Computed values

hexagonal MnPd5 in P-62m; r2SCAN meta-GGA (remark: the magnetic order is undecided); largest atomic moment: 4.23 μB; magnetisation: 0.73 T; lead of parallel spins over the best other order: 6 meV per magnetic atom
ScHfN2 in P63/mmc; r2SCAN meta-GGA (remark: the magnetic order is undecided); largest atomic moment: 0.06 μB; magnetisation: 0.05 T; size of the spin polarisation at Fermi level: 21 %
tetragonal Ti4MnRu3 in P4/mmm; r2SCAN meta-GGA (remark: the magnetic order is undecided); largest atomic moment: 2.58 μB; magnetisation: 0.11 T; size of the spin polarisation at Fermi level: 24 %; lead of parallel spins over the best other order: 5 meV per magnetic atom
orthorhombic Sc3S in Cmcm; r2SCAN meta-GGA (remark: the magnetic order is undecided); largest atomic moment: 0.16 μB; magnetisation: 0.00 T; size of the spin polarisation at Fermi level: 0.00 %; lead of parallel spins over the best other order: -2 meV per magnetic atom
farringtonite-type cobaltous phosphate; r²SCAN+U; largest atomic moment: 2.65 μB; magnetisation: 0.00 T; lead of parallel spins over the best other order: -6 meV per magnetic atom [experimental value: ordered moment = 3.49 μB (single crystal, for Co, 4.2 K, single-crystal neutron diffraction)]
rhombohedral K3Mn2O8 in R-3m; r²SCAN+U (remark: the magnetic order is undecided); largest atomic moment: 0.49 μB; magnetisation: 0.06 T; size of the spin polarisation at Fermi level: 100 %; lead of parallel spins over the best other order: 1 meV per magnetic atom
Ni5Rh4 in I4/mmm; DFT-LDA (remark: the magnetic order is undecided); largest atomic moment: 0.46 μB; magnetisation: 0.33 T; size of the spin polarisation at Fermi level: 7 %; lead of parallel spins over the best other order: 2 meV per magnetic atom
YFeAl4 in P21/m; r2SCAN meta-GGA; largest atomic moment: 1.85 μB; magnetisation: 0.00 T; size of the spin polarisation at Fermi level: 0.00 %; lead of parallel spins over the best other order: -104 meV per magnetic atom